Calculated properties

[vdW-DF-cx] Bi2Se2IBr (space group Pm): calculated band gap = 1.22 eV
[PBEsol] tetragonal AlNiTi4 (space group I422): calculated band gap = 0.00 eV
[r2SCAN] monoclinic BiCa3In6Sb2 (space group C2/m): calculated band gap = 0.00 eV
[r²SCAN0] orthorhombic O4Sn3Zn (space group Amm2): calculated band gap = 2.24 eV
[LDA] Li2TlI3 (space group P-4m2), at 2 GPa: calculated band gap = 2.27 eV
[HSE12s] monoclinic ordered PbS0.5Se0.5 (space group C2/m), -2% biaxial strain in the (001) plane: calculated band gap = 0.31 eV; vs measured: unstrained PbS0.5Se0.5 (alloy, Fm-3m): band gap 0.33 eV (300 K)
[DSH] tetragonal InO2SY (space group P4mm): calculated band gap = 3.94 eV
[HISS] L21 AlCo2Fe, -3% biaxial strain in the (001) plane: calculated band gap = 0.00 eV
[r²SCAN+D3(BJ)] triclinic BBaO3 (space group P1), at 3 GPa: calculated band gap = 3.95 eV
[HSE06] rhombohedral F6NiSn (space group R-3): calculated band gap = 5.37 eV
[PBEsol] tetragonal AsBaPt2 (space group I-42d), at 1 GPa: calculated band gap = 0.00 eV
[HISS] rhombohedral CaF6Mn (space group R-3): calculated band gap = 6.85 eV